{"compound": "LaPtSi", "space_group": "I4_1md, #109", "method": "r²SCAN", "heat of formation [eV atom⁻¹]": -1.25}
{"compound": "Ti6H", "space_group": "P-31m, #162", "method": "r²SCAN", "heat of formation [eV atom⁻¹]": -0.06}
{"compound": "yttrium oxycyanamide", "space_group": "P-3m1, #164", "method": "r2SCAN+D4", "heat of formation [eV atom⁻¹]": -2.44}
{"compound": "LiLuO2", "space_group": "Pnma, #62", "method": "r²SCAN", "heat of formation [eV atom⁻¹]": -3.17}
{"compound": "Ge2SbSeBr2", "space_group": "P-3m1, #164", "method": "HSE06+D3", "heat of formation [eV atom⁻¹]": -0.29}
{"compound": "BaH2TeO2F4", "space_group": "Pmn2_1, #31", "method": "r²SCAN", "heat of formation [eV atom⁻¹]": -2.27}
{"compound": "NaNbBr4Cl4", "space_group": "P1, #1", "system": "non-spin-polarized", "method": "optB86b-vdW", "heat of formation [eV atom⁻¹]": -1.13}
{"compound": "RbNaSiF6", "space_group": "F-43m, #216", "method": "r²SCAN", "heat of formation [eV atom⁻¹]": -3.32}
{"compound": "Na2BaPb", "space_group": "Pmmn, #59", "method": "r2SCAN+rVV10", "heat of formation [eV atom⁻¹]": -0.41}
{"compound": "LiFe2P2", "space_group": "I4/mmm, #139", "method": "r²SCAN", "heat of formation [eV atom⁻¹]": -0.47}
{"compound": "SrBiO3", "space_group": "R3", "method": "r²SCAN", "heat of formation [eV atom⁻¹]": -1.97}
{"compound": "lead iodide", "space_group": "Pmma, #51", "method": "r2SCAN+rVV10", "heat of formation [eV atom⁻¹]": -0.71, "expt.": "PbI2 (CdI2 type, P-3m1): formation enthalpy -41.85 kcal/mol (298 K)"}
{"compound": "TlScTe3", "space_group": "P2_1/c, #14", "method": "r²SCAN", "heat of formation [eV atom⁻¹]": -0.80}
{"compound": "KNaNb2N4", "space_group": "I-4, #82", "method": "HSE", "heat of formation [eV atom⁻¹]": -0.82}
{"compound": "lithium boron nitride", "space_group": "C2/c, #15", "method": "r2SCAN+rVV10", "heat of formation [eV atom⁻¹]": -0.96, "expt.": "Li3BN2 (phase not stated): formation enthalpy -534.5 kJ/mol (298 K, oxide melt solution calorimetry)"}
{"compound": "Sr6CaH12Br2", "space_group": "P-6", "method": "GGA-PBEsol", "heat of formation [eV atom⁻¹]": -0.84}
{"compound": "SrRhIrAs2", "space_group": "I-4m2", "method": "r²SCAN", "heat of formation [eV atom⁻¹]": -0.80}
{"compound": "chromium silicon telluride", "space_group": "R-3, #148", "method": "r2SCAN+rVV10", "heat of formation [eV atom⁻¹]": -0.33}
{"compound": "NaAgIn4Pb", "space_group": "P4/mmm", "method": "r²SCAN", "heat of formation [eV atom⁻¹]": -0.10}
{"compound": "TlGaS2", "space_group": "I4/mcm", "method": "HSE", "heat of formation [eV atom⁻¹]": -0.69}
{"compound": "Tl2(IO3)I", "space_group": "P-1, #2", "method": "r2SCAN+rVV10", "heat of formation [eV atom⁻¹]": -0.61}
{"compound": "CsGaSiTe4", "space_group": "I-4, #82", "method": "r²SCAN", "heat of formation [eV atom⁻¹]": -0.58}
{"compound": "Li6AlCrO4F4", "space_group": "P2/m, #10", "method": "r2SCAN+U", "heat of formation [eV atom⁻¹]": -2.95}
{"compound": "Pd2GaAl2", "space_group": "P-3m1, #164", "method": "GGA-PBEsol", "heat of formation [eV atom⁻¹]": -0.71}
{"compound": "CaZnF4", "space_group": "I41/a", "method": "r2SCAN+rVV10", "heat of formation [eV atom⁻¹]": -3.44}
{"compound": "Mo2SbS2", "space_group": "P2_1/m, #11", "method": "r²SCAN", "heat of formation [eV atom⁻¹]": -0.61}
{"compound": "La3Ge3I2", "space_group": "C2/m, #12", "method": "r2SCAN+rVV10", "heat of formation [eV atom⁻¹]": -1.22}
{"compound": "alpha-rubidium azide", "method": "r2SCAN+rVV10", "heat of formation [eV atom⁻¹]": -0.24, "expt.": "formation enthalpy -0.29 kJ/mol"}
{"compound": "LuHfO3F", "space_group": "P2_1, #4", "method": "r²SCAN", "heat of formation [eV atom⁻¹]": -3.93}
{"compound": "WFeSi", "space_group": "F-43m, #216", "method": "r²SCAN", "heat of formation [eV atom⁻¹]": -0.16}
{"compound": "CsCl-type LiAu", "space_group": "Pm-3m", "method": "r²SCAN", "heat of formation [eV atom⁻¹]": -0.53}
{"compound": "β-silver iodide", "method": "r²SCAN", "heat of formation [eV atom⁻¹]": -0.31, "expt.": "formation enthalpy -62 kJ/mol (at 298 K, from a thermochemical table)"}